Simulation summary

| formula | symmetry | functional | volume [Å³ per atom] | observed |
|---|---|---|---|---|
| orthorhombic ScPdAu | No. 63 | r2SCAN meta-GGA | 18 | - |
| tetragonal TlInF₂ | No. 99 | r²SCAN+rVV10 | 20 | - |
| tetragonal Cs₂SbBr₅Cl | No. 107 | r²SCAN+rVV10 | 34 | - |
| AlCr2VS6 | R3 | r2SCAN meta-GGA | 17 | - |
| rhombohedral PtAg₆ | No. 166 | r2SCAN meta-GGA | 17 | - |
| orthorhombic BaCaZnF₆ | No. 74 | r2SCAN meta-GGA | 15 | - |
| monoclinic K₂Pt(CN)₄I₂ | No. 14 | r2SCAN meta-GGA | 22 | volume = 21.68 Å³/atom (diffraction) |
| RbAgHgSe2 | C2/m | r²SCAN+rVV10 | 29 | - |
| triclinic BiNpO₄(OH)₂ | No. 2 | r2SCAN meta-GGA | 13 | - |
| LaTi4(PO4)6 | P1 | r²SCAN+U | 13 | - |
| Rb2AgFeF6 | Fm-3m | r²SCAN+U | 16 | - |
| monoclinic Sr₂CdSnCl₈ | No. 10 | r²SCAN+rVV10 | 29 | - |
| rhombohedral SrPt₆Al₁₂ | No. 166 | r2SCAN meta-GGA | 17 | - |
| Sc₂SnC MAX phase | - | r2SCAN meta-GGA | 18 | - |
| monoclinic Rb₆SeBr₂Cl₂ | No. 12 | r²SCAN+rVV10 | 43 | - |
| Sc6GaSb2 | P-62m | r2SCAN meta-GGA | 23 | - |